compound; space group; system; theory; remark; result; lab value
monoclinic ordered Hf0.5Zr0.5O2; No. 14; neutral missing zirconium atom, supercell of 36 atoms; PBEsol; -; "net spin magnetization integrated over the cell 3.921 μB; largest single-site spin moment (m_max) 0.439 μB"; -
InAlP2; P3m1; (11-20) surface, 4.0 Å film; PBE; -; E_vac − E_CBM 3.7 eV; -
tetragonal In2PN; No. 115; neutral missing indium atom, supercell of 32 atoms; PBE; doubtful: the moment doesn't fit the electron count, so bands are partly filled on this k-mesh; calculated energy separation between the highest filled and lowest empty states 0.000 eV; -
orthorhombic ordered PbZr0.5Ti0.5O3; No. 25; neutral zirconium-on-lead antisite, 30-atom supercell, referenced to the pure elements; r2SCAN; doubtful: it includes the strain energy of another functional's geometry; formation enthalpy -2.3 eV; -
Zn5S4Te; I-4m2; (100) surface, 7.8 Å film; HSEsol; doubtful: the cells may differ in a second way, such as a distortion that only some of them made, so their differences needn't come from the stated change; calculated band gap 2.4 eV; -
trigonal Te; P3121; -; PBEsol; -; volume per atom 32 Å³ per atom; volume 33.94 Å³/atom (diffraction)
Ga3AsSb2; P3m1; (11-20) surface, 8.5 Å film; PBE; -; calculated band gap 0.8 eV; -
rhombohedral ordered AlSe0.5S0.5; No. 160; germanium on the aluminum site (next to 1 Al and 3 Se), 1 in every 14 substituted; MACE-MPA-0 (machine-learned potential); doubtful: it includes the strain energy of another functional's geometry; substitution energy 1.1 eV; -